Crystal  Space group  Case  Theory  Remark  Result  expt.
NaAgC₂  P4/mmm, No. 123  -  PET-OMAD-S (machine-learned potential)  -  elastic constant C44 2.33 GPa; Poisson's ratio (Hill average) 0.292  -
Sr₄Mg₃Zn₂  C2/m, No. 12  (110) face, 17.0 Å film  r²SCAN+rVV10  -  surface energy 0.75 J/m²  -
Al₄Ta₂C₅  C2/m, No. 12  V(C) (q = 0) (next to 3 Al and 3 Ta), 33-atom cell, from the pure elements  r²SCAN+SOC  doubtful: it includes the strain energy of another functional's geometry  formation energy 1.43 eV  -
six-layer hexagonal BaRuO₃  -  -  r²SCAN+D3(BJ)-ATM  -  formation energy -2.04 eV per atom  -
SrPtGe₃  I4mm, No. 107  (100) face, 4.5 Å film  GGA-PBEsol  doubtful  density of states within about 0.2 eV of the Fermi level 0.732 states/eV per atom  -
Ba₂Sc₂Sb₂P  I4/mmm, No. 139  -  OFR2  -  density of states within about 0.4 eV of the Fermi level 0.864 states/eV per atom  -
Ba₂SO₅  C2, No. 5  -  HSE  -  volume 18.3 Å³ per atom  -
NaAcPo₂  R3̄m, No. 166  (112̄0) face, 12.0 Å film  optPBE-vdW  -  ionization energy 4.33 eV  -
BaLaMn₂S₅  P4/mmm, No. 123  I(S) (site 2 of 2), 1 in 20  SevenNet-l3i5 (machine-learned potential)  not the ground state  substitution energy 0.51 eV  -
La2CN3Cl  Cmmm  neutral La vacancy (6-fold site), 28-atom cell  HSE  -  mean outward shift of the defect site's first shell of neighbours -0.059 Å; largest shift of a host atom 1.730 Å  -
NbV₄Mn₅  P4/mmm, No. 123  (101) face, 11.3 Å film  HSE  -  calculated band gap 0.00 eV  -
Ni2VPO7  Cm  Au substituting for Ni, 1 in 6  r²SCAN-L  doubtful: it includes the strain energy of another functional's geometry  substitution energy 2.78 eV  -
Cd₈SeTe₇  Fmm2, No. 42  V(Cd) (q = 0) (site 1 of 4), 32-atom cell  HSE  -  calculated widest gap near the Fermi level 1.494 eV; calculated gap between filled and empty levels 0.000 eV  -
MgCd3Zn2S6  P31m  (10-10) surface, 17.9 Å film  HSE  -  mean distance to the nearest neighbour 2.393 Å; distance between the film's outermost nuclei 16.63 Å; shortest distance between two atoms 2.260 Å  -
RbReO₄  I4₁/a, No. 88  -  GW (G0W0@r²SCAN)  -  calculated band gap 7.78 eV  -
LiZrNiIn  F-43m  neutral Ni vacancy, 32-atom cell  sX-LDA  -  calculated gap between filled and empty levels 0.000 eV  -
TaSe2H  R3m  neutral Ta vacancy, 28-atom cell  HLE17  doubtful  net spin moment of the cell 0.021 μB; largest spin moment on one atom 0.003 μB  -
Pd4Sn  Fdd2  (100) surface, 7.2 Å film  r²SCAN  doubtful: the cells may differ in a second way, such as a distortion that only some of them made, so their differences needn't come from the stated change  surface energy 1.09 J/m²  -
RbKAuSb  Ama2, No. 40  V(Au) (q = 0), 32-atom cell  r²SCAN  -  calculated widest gap near the Fermi level 1.204 eV; calculated gap between filled and empty levels 0.000 eV  -
Ruddlesden-Popper Ba₂ZrO₄  -  As(O) (next to 2 Zr), 1 in 20  HSE  -  net spin moment of the cell 1 μB; largest spin moment on one atom 0.470 μB  -
Co₄Pt₂Cu  R3̄m, No. 166  (112̄0) face, 3.9 Å film  r²SCAN  doubtful: it includes the strain energy of another functional's geometry  surface energy 2.05 J/m²  -
Pb₂SeTe  Pmn2₁, No. 31  -  HISS  -  calculated smallest direct gap 1.091 eV  PbSe0.5Te0.5 (alloy, Fm-3m): band gap 0.3 eV (300 K, optical gap)
InSb3S6  Cmc21  sheet, 2 layers  HSE06+D3  -  calculated band gap 2.12 eV  -
La2Pt4PdGa3  C222  Pb substituting for Ga (8-fold site), 1 in 9  HSE  -  density of states within about 0.4 eV of the Fermi level 0.364 states/eV per atom  -